First-principles data

## Be1 Cd2 Mg1 S2 Se2 (space group Pm, no. 6)
OFR2 results
theoretical band gap: 1.95 eV

## ordered Mg0.5Zn0.5S0.5Se0.5 (space group Pmm2, no. 25), (001) biaxial strain, ε = +1%
PBEsol+D3(BJ) results
theoretical band gap: 1.92 eV

## 8H-ZnS
evGW@r2SCAN results
theoretical band gap: 3.95 eV
measured: band gap = 3.83 eV (8H)

## Cd1 Hf1 N2 (space group I-42d, no. 122), in the ZnHfN2 lattice
AM05 results
theoretical band gap: 1.61 eV

## La2 O4 Se1 Te1 Y2 (space group Amm2, no. 38), (001) biaxial strain, ε = +2%
r2SCAN meta-GGA results
theoretical band gap: 2.44 eV

## Ni3AgAu2In6 (space group R-3)
BEEF-vdW results
theoretical band gap: 0.00 eV

## Ge2 I6 V1 (space group C2/m, no. 12)
N12 results
theoretical band gap: 1.02 eV

## K3AgCl4 (space group Cmmm)
evGW0@r2SCAN results
theoretical band gap: 5.96 eV

## Au1 In5 S4 Se4 (space group P-42m, no. 111), in the AgIn5S4Se4 lattice
DD-r2SCANH results
theoretical band gap: 1.11 eV

## Ag1 C2 Rb1 (space group P4/mmm, no. 123)
HSE06 hybrid DFT results
theoretical band gap: 3.70 eV

## Ge2SiC (space group Pmm2)
DFT-LDA results
theoretical band gap: 0.00 eV

## Ga1 Li1 Pt1 Zr1 (space group F-43m, no. 216), (001) biaxial strain, ε = +1.5%
DD-PBE0 results
theoretical band gap: 1.56 eV

## S4 Sc2 Zr1 (space group Cmmm, no. 65)
r2SCAN meta-GGA results
theoretical band gap: 0.00 eV

## S4 Se1 Sn1 (space group P2/m, no. 10)
HSE06 hybrid DFT results
theoretical band gap: 1.58 eV

## HfSn2Te6 (space group P-3m1), +2% biaxial strain in the (0001) plane
HSE06+D3(BJ) results
theoretical band gap: 0.00 eV

## γ-InSe (space group R3m, no. 160), under uniaxial strain of -1.5% in the [1-100] direction
PBEsol+D3 results
theoretical band gap: 0.30 eV
measured: unstrained InSe (γ, R3m): band gap = 1.25 eV (single crystal, 298 K, PL peak energy, exfoliated multilayer flake about 20 nm thick, photoluminescence)

## Ge4 Se1 Sn2 Te5 (space group P3m1, no. 156)
DD-r2SCANH results
theoretical band gap: 0.62 eV

## Ag2CO3 (space group P21/m), at 8 GPa
SOGGA11 results
theoretical band gap: 0.89 eV
measured: Ag2CO3 (monoclinic, P21/m) at ambient pressure: band gap = 2.5 eV

## Be1 Cd4 Mg1 Se5 Te1 (space group Cm, no. 8)
r2SCAN meta-GGA results
theoretical band gap: 1.36 eV

## Cd1 Ga2 Se4 (space group P-42m, no. 111)
r2SCAN+D3(BJ) results
theoretical band gap: 1.51 eV
measured: Cd1 Ga2 Se4 (I-4): band gap = 2.43 eV

## Mo1 S4 V1 (space group Pm, no. 6), in the ZrMoS4 lattice
SCAN+rVV10 results
theoretical band gap: 0.00 eV

## Ga3 Ge3 S2 Sb3 Se1 (space group P31m, no. 157), under uniaxial strain of -2% in the [11-20] direction
OFR2 results
theoretical band gap: 0.33 eV

## Li2 O3 Pd1 (space group C2/m, no. 12)
B1WC results
theoretical band gap: 2.99 eV
measured: band gap = 2.29 eV (UV-vis diffuse reflectance)

## Ge1 Pb1 S1 Se2 Sn1 (space group Amm2, no. 38)
DFT (PBEsol) results
theoretical band gap: 0.00 eV

## AuNi2Zn (space group I-4m2), on the lattice of AuCu2Zn
r2SCAN meta-GGA results
theoretical band gap: 0.00 eV

## Cs2BaCd2Se4 (space group C2/m), +3.6% uniaxial strain along [100], other dimensions held
DFT-LDA results
theoretical band gap: 1.18 eV

## Ag1 Ga2 La1 Zn1 (space group I-4m2, no. 119)
HSE06 hybrid DFT results
theoretical band gap: 0.00 eV

## ordered AlAs0.2Sb0.8 (space group I-4, no. 82), 1 GPa
mBJ results
theoretical band gap: 1.82 eV

## Al1 Ga1 Sc1 Zn2 (space group Imm2, no. 44), in the LaZn2GaAl lattice
HSE06 hybrid DFT results
theoretical band gap: 0.00 eV

## Na1 Se2 Tl1 (space group R3m, no. 160), in the NaInSe2 lattice
HSE06 hybrid DFT results
theoretical band gap: 0.83 eV

## Nb4InC2O (space group P-6m2)
DFT-LDA results
theoretical band gap: 0.00 eV

## wurtzite Si0.5Ge0.5 (space group P63mc, no. 186), 1 GPa
r2SCANh results
theoretical band gap: 1.07 eV
measured: Si0.5Ge0.5 (alloy, amorphous): optical gap = 1.43 eV (film, hydrogenated a-Si,Ge:H, about 50 at.% Ge, magnetron sputtered, Tauc plot)